Calculated properties

wurtzite CdS, (0001) plane strained biaxially by -0.8% by Stillinger-Weber (force field) -> strain energy 1.389 meV/atom, mean in-plane stress σ∥ (positive = tensile) -1.137 GPa
tetragonal Cs₂Ge₂Cl₃I₃ in No. 115 by GGA-PBEsol -> calculated lowest direct band-gap energy E_dir 0.432 eV
monoclinic TaMo₅N₆ in No. 12, uniaxial strain ∥ [010]: +1.2% by GGA-PBEsol -> volume per atom 10.0 Å³ per atom
tetragonal Na₄SrTe₂F₂ in No. 123 by r2SCAN+D3(BJ) (remark: doubtful: it includes the strain energy of another functional's geometry) -> formation energy per atom -1.82 eV per atom
NbMoS2Se2 in Pm by GFN1-xTB (tight binding) -> volume per atom 17.1 Å³ per atom
tetragonal Sr₂HfZrO₆ in No. 87 by GGA-PBEsol -> calculated lowest direct band-gap energy E_dir 3.808 eV
MnAuSb in P4/nmm by LDA (remark: not the ground state) -> density of states at the Fermi level 0.668 states/eV per atom, electron spin polarization in an energy window around EF -31.64 %, largest atomic spin magnetic moment 2.527 μ_B [observed: MnAuSb (F-43m): ordered moment 4.2 μB (for Mn)]
cubic Fe₈CN in No. 225 by GGA-PBE -> magnetization M 1.85 μB per atom